## Li2O (space group P42/mnm), (001) surface, 13.8 Å film
HISS results
calculated VBM–CBM gap: 5.2 eV
experiment: bulk Li2O (Fm-3m): band gap 8.0 eV

## CaZnP (space group C2/m), (001) surface, 18.8 Å film
hybrid DFT (HSE06) results
calculated VBM–CBM gap: 1.3 eV

## ordered Cd$_{0.75}$Hg$_{0.25}$Te (space group P3m1)
DFT (LDA) results
remark: doubtful: the gap is so narrow that the bands may be crossed or inverted
calculated VBM–CBM gap: 0.0 eV
experiment: Cd0.75Hg0.25Te (alloy, F-43m): optical gap 1.15 eV (film, electrodeposited as x = 0.72, annealed at 300 C with Hg loss, optical absorption)

## Ti$_{3}$In$_{3}$Al$_{2}$, (10$\bar{1}$0) thin film, roughly 13 angstroms thick, using the ordered phase's crystallographic axes, outermost aluminum atoms replaced by rhodium
hybrid DFT (HSE06) results
calculated VBM–CBM gap: 0.0 eV

## ordered Rb$_{0.8}$K$_{0.2}$H (space group R$\bar{3}$m), (11$\bar{2}$0) surface plane, t$_{film}$ = 4.1 Å
hybrid DFT (HSE06) results
calculated VBM–CBM gap: 3.2 eV

## RuPdSb (space group F$\bar{4}$3m)
r²SCAN+SOC results
calculated VBM–CBM gap: 0.0 eV

## Sr2Ni3, (110) film, about 9 Å thick, with Ca for the outermost Sr
hybrid DFT (HSE06) results
calculated VBM–CBM gap: 0.0 eV

## SrSnS$_{2}$ (space group Pmn2$_{1}$), (100) surface plane, t$_{film}$ = 4.1 Å
HISS results
calculated VBM–CBM gap: 2.9 eV

## SnGe2 (space group Imma), (110) surface, 9.9 Å film, hydrogen-capped
hybrid DFT (HSE06) results
calculated VBM–CBM gap: 1.6 eV

## CdZn$_{2}$Se$_{3}$ (space group Cc), (010) surface plane, t$_{film}$ = 6.1 Å
HISS results
calculated VBM–CBM gap: 3.0 eV

## SrThBr6 (space group Pmma), sheet, 1 layer
HSE06+D3(BJ) results
calculated VBM–CBM gap: 3.8 eV

## ordered Mg$_{0.6}$Hg$_{0.4}$Se (space group I$\bar{4}$m2), (100) surface plane, t$_{film}$ = 8.5 Å
DFT (r2SCAN) results
calculated VBM–CBM gap: 1.5 eV

## CoPt2Ni, (100) film, about 9 Å thick ({110} on the underlying tetragonal axes), with Pd for the outermost Pt
HISS results
calculated VBM–CBM gap: 0.0 eV

## RhIn$_{2}$ (space group Fm$\bar{3}$m), (111) surface plane, t$_{film}$ = 14.5 Å
hybrid DFT (HSE06) results
calculated VBM–CBM gap: 0.0 eV

## Ca3SeC3 (space group P-6m2), (11-20) surface, 8.1 Å film
hybrid DFT (HSE06) results
calculated VBM–CBM gap: 1.5 eV

## La$_{2}$Si$_{2}$O$_{7}$ (lanthanum disilicate) (space group C2/m)
HISS results
calculated VBM–CBM gap: 7.1 eV

## Cs$_{2}$PbCl$_{2}$Br$_{2}$ (space group I4/mmm)
DFT-PBEsol results
calculated VBM–CBM gap: 2.4 eV

## FeIn2Se4 (space group I-42m)
DFT (r2SCAN) results
remark: doubtful: the gap is so narrow that the bands may be crossed or inverted
calculated VBM–CBM gap: 0.0 eV

## La$_{5}$SiTe$_{4}$ (space group I4/m)
DFT (r2SCAN) results
calculated VBM–CBM gap: 0.0 eV

## zincblende copper iodide, (110) surface plane, t$_{film}$ = 10.5 Å
hybrid DFT (HSE06) results
calculated VBM–CBM gap: 2.9 eV
experiment: bulk CuI (F-43m): band gap 2.95 eV

## Th$_{2}$NAsO (space group P2/m)
TASK results
calculated VBM–CBM gap: 1.5 eV

## Sc$_{2}$Ag$_{2}$CrW$_{3}$O$_{16}$ (space group P$\bar{4}$m2)
DFT-PBEsol results
calculated VBM–CBM gap: 1.4 eV

## SrLa$_{4}$Pt$_{4}$ (space group I4/m), (100) surface plane, t$_{film}$ = 19.1 Å
hybrid DFT (HSE06) results
calculated VBM–CBM gap: 0.0 eV

## PtSi (platinum silicide) (space group I4/mcm)
AM05 results
calculated VBM–CBM gap: 0.0 eV
experiment: PtSi (phase not stated): band gap 0 eV (metallic, no gap)

## WFe$_{5}$Al$_{4}$ (space group P4/mmm), (110) surface plane, t$_{film}$ = 8.1 Å
HSE12s results
calculated VBM–CBM gap: 0.0 eV

## Cs$_{2}$PdBi$_{2}$ (space group Cmcm), (010) surface plane, t$_{film}$ = 22.7 Å
HSE12 results
calculated VBM–CBM gap: 1.1 eV

## low cristobalite (silicon dioxide), (001) surface plane, t$_{film}$ = 8.8 Å
GW (G0W0@r²SCAN) results
calculated VBM–CBM gap: 7.7 eV
experiment: SiO2 (P3221): optical gap 8.5 eV (the onset of absorption, not the exciton's peak, at 80 K, by optical absorption, on a single crystal)

## Ti$_{8}$C$_{3}$N$_{2}$ (space group C2/m), (110) surface plane, t$_{film}$ = 10.2 Å
DFT (LDA) results
calculated VBM–CBM gap: 0.0 eV

## NaLuSe2 (space group R-3m), (11-20) surface, 10.0 Å film
hybrid DFT (HSE06) results
calculated VBM–CBM gap: 2.6 eV

## Sn$_{3}$P$_{2}$Se$_{6}$ (space group P$\bar{3}$)
hybrid DFT (HSE06) results
calculated VBM–CBM gap: 0.4 eV

## CaMgS$_{2}$ (space group Cmcm), (001) surface plane, t$_{film}$ = 8.2 Å
SG4 results
calculated VBM–CBM gap: 3.1 eV

## MgFe$_{6}$Ge$_{4}$, (0001) thin film, roughly 13 angstroms thick, using the ordered phase's crystallographic axes, outermost germanium atoms replaced by lead
hybrid DFT (HSE06) results
calculated VBM–CBM gap: 0.0 eV